Compound, Symmetry, Case, Functional, Remark, Result, measured
NiAs-type titanium monosulfide, -, -, GGA-PBEsol, -, volume 14.3 Å³ per atom, volume = 15.18 Å³/atom (diffraction)
silica, No. 33, -1.5% biaxial strain in the (001) plane, Vashishta (force field), -, "energy relative to the unstrained cell 1.268 meV/atom; mean in-plane stress, positive in tension -0.961 GPa", -
In₂GaAlS₆, No. 146, -, DFT-LDA, doubtful: it includes the strain energy of another functional's geometry, formation energy -0.77 eV per atom, -
strontium yttrium ruthenate, No. 148, -, MACE-MPA-0 (machine-learned potential), -, lowest optical phonon at the zone centre (negative if imaginary) 38.77 cm⁻¹, -
manganese diboride, No. 191, +2.25% biaxial strain in the (0001) plane, AM05, -, net magnetic moment 0.00 μB per atom, "unstrained MnB2 (AlB2 type, P6/mmm): saturation moment per atom = 0.0833 μB (bulk magnetic measurements)"
InGaO₃, No. 194, -, GGA-PBE, -, density 6.429 g/cm³; mean distance to the nearest neighbour 2.017 Å; lattice constant a 3.369 Å; lattice constant c 12.22 Å; mean distance from the O site to its first shell of neighbours 2.102 Å, "a = 3.31, c = 12.039 Å (database record of J. Inorg. Nucl. Chem. 30)"
hexagonal cadmium telluride, -, -, GGA-PBEsol, -, lowest optical phonon at the zone centre (negative if imaginary) 27.56 cm⁻¹, -
alpha-lead fluoride, No. 62, -, GGA-PBE, -, hole mass (harmonic mean over directions) 1.731 m_e, -
Sn2Ge2SSeTe2, Pm, -, DFT-LDA, doubtful: it includes the strain energy of another functional's geometry, formation energy -0.21 eV per atom, -
berndtite (tin disulfide), No. 164, -, PBEsol+D3, -, calculated smallest direct gap 1.535 eV, smallest direct gap = 2.88 eV (optical measurement)
Mg₃Cd₃Zn₂S₈, No. 12, at 3 GPa, vdW-DF-cx, -, volume 17.7 Å³ per atom, -
PbSnSeTe, P4/mmm, -2% uniaxial strain along [110], PET-OMat-S (machine-learned potential), -, "energy relative to the unstrained cell 4.501 meV/atom; uniaxial stress, positive in tension -2.360 GPa", -
cubic germanium telluride, -, -, rev-vdW-DF2, -, volume 26.9 Å³ per atom, volume = 27.27 Å³/atom (diffraction)
TaMoS₃Te, No. 156, -, PBE+D3(BJ), -, formation energy -0.80 eV per atom, -
HfSi₃O₈, No. 12, -, PBE0, -, calculated band gap 5.99 eV, -
SnGeO₂, No. 129, +1.6% biaxial strain in the (001) plane, rev-vdW-DF2, -, mean electron effective mass 0.29 electron masses, -
TlAlSb2, P-4m2, on the lattice of InAlSb2, GGA-PBE, without LO-TO splitting, highest zone-center phonon frequency 298 cm⁻¹, -
Au₃AsS₃, No. 161, -, GGA-PBEsol, -, formation energy -0.05 eV per atom, -
In2Ga2N3As, P3m1, at 4 GPa, r2SCAN+D3(BJ), -, lattice constant a 3.185 Å; lattice constant c 13.94 Å; density 6.593 g/cm³; mean distance to the nearest neighbour 2.060 Å; shortest distance from N to its first shell of neighbours 1.930 Å; longest distance from N to its first shell of neighbours 2.153 Å, -
AlGa₄, No. 125, -, WC, -, density of states within about 0.2 eV of the Fermi level 0.399 states/eV per atom, -
beta-gallium selenide, -, -2.4% biaxial strain in the (0001) plane, PBE+D3(BJ), -, lattice constant a 3.687 Å; lattice constant c 16.16 Å; density 5.193 g/cm³; mean distance to the nearest neighbour 2.453 Å; shortest distance from Ga to its first shell of neighbours 2.447 Å; longest distance from Ga to its first shell of neighbours 2.458 Å, "unstrained GaSe (P63/mmc): a = 3.749, c = 15.907 Å; unstrained GaSe (hexagonal, P63/mmc): density = 5.03 g/cm³"
lithium thiophosphate, No. 121, -1% uniaxial strain along [110], PET-OMat-S (machine-learned potential), -, "energy relative to the unstrained cell 0.173 meV/atom; uniaxial stress, positive in tension -0.319 GPa", -
YBaCuFeO₅, No. 99, -2.4% biaxial strain in the (001) plane, GGA-PBEsol, -, net magnetic moment 0.48 μB per atom, -
B2 sodium chloride, -, -, GGA-PBEsol, -, calculated band gap 3.82 eV, "NaCl (Fm-3m): band gap = 8.8 eV (single crystal, approximate, from Wannier-Mott exciton series limit)"